Simulation summary

According to r²SCAN+U+rVV10, CuCr2O7·2H2O (space group P21/c) has a volume of 11 Å³/atom. As measured, it has a volume of 11.31 Å³/atom (diffraction).
At the DFT-r2SCAN level, Sc3TiCo2 (space group Cmcm) shows a volume of 18 Å³/atom.
At the r²SCAN+rVV10 level, RbTl2InBr6 (space group R-3) shows a volume of 36 Å³/atom.
According to DFT-r2SCAN, LaScMnGe2 (space group I-4m2) has a volume of 22 Å³/atom.